Calculated properties

* SnSO₄ (tin(II) sulfate) [Pnma], atomically thin sheet, 1-layer slab: LDA electron affinity (EA) 3.8 eV
* α-plumbous oxide [P4/nmm], atomically thin sheet, 4 layers thick: r2SCAN electron affinity (EA) 2.4 eV
* KNaI2 [R-3m], (11-20) surface, 4.7 Å film: r2SCAN electron affinity (EA) 1.5 eV
* Hf₃SSe₅ [Cm], atomically thin sheet, 2 layers thick: r²SCAN+D3(BJ) electron affinity (EA) 5.0 eV
* Ga3PAsSb [P3m1], (11-20) surface, 4.0 Å film: PBE electron affinity (EA) 3.6 eV
* tetragonal strontium titanium trioxide, (100) surface plane, thickness t = 8.3 Å: PBE electron affinity (EA) 3.7 eV; vs lab value: SrTiO3 (Pm-3m): electron affinity 3.9 eV
* ZrSn₂Se₃S₃, atomically thin sheet: PBE (remark: doubtful) electron affinity (EA) 5.6 eV
* Mg2CdZnO4 [R3m], (11-20) surface, 7.8 Å film: PBE electron affinity (EA) 4.5 eV
* LiGaS2, (11-20) film, about 8 Å thick (on the ordered crystal's own axes): PBEsol electron affinity (EA) 4.0 eV
* beta-GaAlO₃, (100) surface plane, thickness t = 11.7 Å: PBE+D3 electron affinity (EA) 3.7 eV
* CdPbSTe [R3m], (112̄0) surface plane, thickness t = 6.3 Å: HSE06@PBE electron affinity (EA) 3.0 eV
* MoSeTe [P3̄m1], atomically thin sheet, 3 layers thick: PBE+SOC (remark: doubtful) electron affinity (EA) 3.7 eV
* Zn4SSe2Te [P3m1], (11-20) surface, 6.0 Å film: HSE06@PBE electron affinity (EA) 3.2 eV
* ZrPtSi [F4̄3m], (110) surface plane, thickness t = 10.7 Å: LDA electron affinity (EA) 4.0 eV
* Zn2NCl [R3m], sheet, 1 layer: PBEsol+D3(BJ) (remark: doubtful) electron affinity (EA) 3.7 eV
* ordered CsBr₀.₅I₀.₅ [P4/mmm], (110) surface plane, thickness t = 9.3 Å: PBE electron affinity (EA) 1.4 eV
* CaLiAs [P6̄2m], (101̄0) surface plane, thickness t = 6.2 Å: r2SCAN electron affinity (EA) 2.3 eV
* InAl₄P₃As₂ [Cm], (010) surface plane, thickness t = 8.0 Å: HSE06 electron affinity (EA) 3.9 eV
* rhombohedral indium(II) selenide, atomically thin sheet, 1-layer slab: r2SCAN electron affinity (EA) 4.2 eV; vs lab value: InSe (layered, R3m): electron affinity 4.45 eV (few layers)
* ordered Sn₂.₅Ge₀.₅C₂ [R3m], (112̄0) surface plane, thickness t = 7.5 Å: LDA electron affinity (EA) 4.3 eV
* Al₃NPAs [P3m1], (112̄0) surface plane, thickness t = 7.3 Å: PBEsol electron affinity (EA) 4.1 eV
* InGa3N4 [Cm], (010) surface, 4.9 Å film: PBEsol electron affinity (EA) 4.6 eV
* GaAl₂P₃ [Imm2], (100) surface plane, thickness t = 3.9 Å: HSE06@PBE electron affinity (EA) 3.4 eV
* MgZnNF [P6̄m2], (112̄0) surface plane, thickness t = 3.5 Å: PBEsol+D3 electron affinity (EA) 2.8 eV
* SnPtSe₄ [C2/m], atomically thin sheet, 2 layers thick: optB88-vdW electron affinity (EA) 5.1 eV
* rhombohedral moly disulfide, atomically thin sheet, 4 layers thick: PBE+D3(BJ) (remark: doubtful) electron affinity (EA) 4.4 eV; vs lab value: MoS2 (P63/mmc): electron affinity 4 eV
* ordered Sn₀.₅Ge₀.₅S₂ [P2/m], atomically thin sheet, 2 layers thick: LDA electron affinity (EA) 5.9 eV
* BiSb₃S₃Te₃, atomically thin sheet: r2SCAN (remark: doubtful) electron affinity (EA) 4.6 eV
* Sn₃SSe₂ [P3̄m1], (101̄0) surface plane, thickness t = 7.2 Å: LDA electron affinity (EA) 4.7 eV
* Sn₂Pt₂Se₃S₅, atomically thin sheet: revPBE (remark: doubtful) electron affinity (EA) 4.6 eV
* rock-salt rubidium bromide [Fm3̄m], (001) surface plane, thickness t = 13.6 Å: SCAN electron affinity (EA) 1.2 eV
* Mg5ZnO6 [Cmmm], (010) surface, 6.3 Å film: HSE06 electron affinity (EA) 1.7 eV